Simulation summary

HSE06 run on Li2TlAlS4 (I-4) finished: E_form = -1.07 eV atom⁻¹
r²SCAN run on aluminum tetraoxycarbide (Cmc2₁, No. 36) finished: magnetization M = 0.00 μB per atom
r²SCAN run on AlCdLi₂ (F4̄3m, No. 216), NSP calculation finished: cell volume per atom = 16.9 Å^3/atom
r²SCAN run on Al₂Pt₄IrSi (Pbam, No. 55) finished: mass per unit volume = 15.38 g/cm^3, E_hull (compound itself excluded from the hull) = 118 meV per atom, cohesive energy per atom = 6.00 eV atom⁻¹, electronic density of states at the Fermi level N(EF) = 0.29 per eV per atom
r²SCAN+rVV10 run on SnK₂Se₃ (P2₁/c, No. 14) finished: phonon-screened binding energy Eb of the lowest-energy exciton = 0.1306 eV, radius of the lowest-energy exciton including ionic screening = 8.7 Å, upper phonon energy cutoff capturing nine-tenths of the lattice contribution to screening = 33 meV, relative lowering of the ground-state exciton binding energy by lattice polarization = 37 %, binding energy of the direct exciton normalized to the energy of the highest-lying polar phonon modes = 3.98
r²SCAN+rVV10 run on zirconium nitride iodide (Ama2, No. 40) finished: magnetization M = 0.00 μB per atom
DD-r²SCANH with spin-orbit coupling run on Sr2WO5 (Pna21) finished: energy by which the lowest direct gap exceeds the band gap with the DD-r2SCANH functional = 0.02 eV
GGA-PBE run on L21 AlNi₂Sc finished: mass per unit volume = 5.65 g/cm^3, E_hull (compound itself excluded from the hull) = -12 meV per atom, cohesive energy per atom = 4.90 eV atom⁻¹, electronic density of states at the Fermi level N(EF) = 0.58 per eV per atom
HSE06 run on gamma-manganese dioxide (C2/m, No. 12) finished: cell volume per atom = 9.6 Å^3/atom [experimental value: volume 9.73 Å³/atom (diffraction)]
HSE06+D3 run on cesium hexachlorozirconate (Fm3̄m, No. 225) finished: E_form = -2.30 eV atom⁻¹ [experimental value: formation enthalpy -1992 kJ/mol (298 K)]
GGA-PBEsol run on PdMgLa (P6̄2m, No. 189) finished: magnetization M = 0.00 μB per atom
HSE06 run on KSbBr4 (Pnna) finished: calculated minimum vertical gap between the valence and conduction bands = 3.65 eV
a fit to the RPA's screening (on r²SCAN's bands) run on RbH (Pm-3m) finished: screening wave vector = 1.19 Å⁻¹
r²SCAN+rVV10 run on BaAgTeBr (P4/nmm) finished: magnetization M = 0.00 μB per atom
r²SCAN run on ScIrSb (F-43m) finished: phonon-limited resistivity at room temperature along the most conductive direction (r2SCAN) = 28.81 micro-ohm cm, resistivity anisotropy ρ_max/ρ_min (r2SCAN) = 1, electrical resistivity due to phonon scattering at 77 K, calculated with Ziman's formula and the r2SCAN functional = 4.80 micro-ohm cm, temperature coefficient of the phonon-limited resistivity at room temperature in r2SCAN = 0.36 % per K, τ_Drude (300 K, r2SCAN) = 8.5 fs, r2SCAN plasma frequency = 4.46 eV
r²SCAN+rVV10 run on LaCaBa₂Sb₃ (P2₁3, No. 198) finished: E_form = -1.32 eV atom⁻¹